Computed values

According to DFT-PBEsol, Ti2Ru3IrAl2 [P4/mmm] has a lowest optical phonon at the zone centre (negative if imaginary) of 79.57 cm⁻¹, a resistivity from phonons at 300 K (in the basal plane) of 7.363 μΩ cm, a resistivity from phonons at 300 K (along c) of 9.856 μΩ cm, an electron-phonon coupling constant λ of 0.159 and an electrons' mean free path at 300 K of 20.81 nm.

According to DFT-HSE06, rhombohedral In3Ga4As7 [R3m, rhombohedral] has a computed band gap of 0.54 eV.

According to DFT-r2SCAN, tetragonal ScSnTe [P4/nmm, tetragonal] (under biaxial strain of +0.5% in the (001) plane) (remark: without LO-TO splitting) has a highest zone-center phonon frequency of 186 cm-1.

According to DFT-HSE06, YScGe [P4/nmm] has a lowest optical phonon at the zone centre (negative if imaginary) of 101.2 cm⁻¹.

According to DFT-HSE06, Sc4GaPS2 [P2/m] has a volume of 18.7 Å³/atom.

According to DFT (LDA), orthorhombic AgNCO [Cmcm, orthorhombic] (under biaxial strain of -0.8% in the (010) plane) (remark: doubtful: it relaxed to a cell whose proportions differ from the given one's by over 8%) has an energy relative to the unstrained cell of 0.452 meV/atom and a mean in-plane stress, positive in tension of -0.379 GPa.

According to r2SCAN+D3(BJ), NiO2 [P63mc] (+0.75% biaxial strain in the (0001) plane) has a computed smallest direct gap of 1.515 eV.

According to PET-OMat-S (machine-learned potential), Ni4Ag [R-3m] (remark: without LO-TO splitting) has a highest zone-center phonon frequency of 282 cm-1.

At the PBEsol+SOC level, trigonal Si3Ge2Sn [P3m1, trigonal] (-2.4% [0001] uniaxial strain, lateral dimensions fixed) shows a density of states within about 0.2 eV of the Fermi level of 0.085 states/eV per atom.

At the DFT-PBEsol level, rhombohedral SrGe2 [R-3m, rhombohedral] shows a bulk modulus of 51 GPa.

According to DFT-r2SCAN, monoclinic MgSnP2O8 [C2/m, monoclinic] has a lowest optical phonon at the zone centre (negative if imaginary) of 153.6 cm⁻¹, a mean lattice thermal conductivity at 300 K of 8.288 W/(m K) and a mean lattice thermal conductivity at 300 K with a single isotope of each element of 8.403 W/(m K).

At the Stillinger-Weber (force field) level, trigonal Hg3S2Te [P3m1, trigonal] shows a bulk modulus of 56 GPa.

According to DFT-r2SCAN, wurtzite BP [P63mc, hexagonal] (uniaxial strain ∥ [11-20]: +3%) has a lowest optical phonon at the zone centre (negative if imaginary) of 221.6 cm⁻¹, a mean lattice thermal conductivity at 300 K of 323.6 W/(m K), a lattice thermal conductivity across the c axis at 300 K of 335.9 W/(m K), a lattice thermal conductivity along the c axis at 300 K of 298.9 W/(m K) and a mean lattice thermal conductivity at 300 K with a single isotope of each element of 348.5 W/(m K). Experimentally, unstrained BP (F-43m) has a thermal conductivity of 350 W/(m K) (300 K) and a thermal conductivity of 490 W/(m K) (295 K, time-domain thermoreflectance). Experimentally, unstrained BP (cubic, F-43m) has a thermal conductivity of 500 W/(m K) (298 K).

At the DFT-PBEsol level, tetragonal Ba2FeO2F2 [I4/mmm, tetragonal] shows a net magnetic moment of 0.46 μB/atom.

At the PET-MAD-S 1.6 (machine-learned potential) level, orthorhombic SrCa3Te2S2 [Cmmm, orthorhombic] (under biaxial strain of +0.75% in the (001) plane) shows an energy relative to the unstrained cell of 1.002 meV/atom and a mean in-plane stress, positive in tension of 0.703 GPa.

According to MACE-MPA-0 (machine-learned potential), rhombohedral MgCdZn2Se4 [R3m, rhombohedral] has a lowest optical phonon at the zone centre (negative if imaginary) of 32.50 cm⁻¹.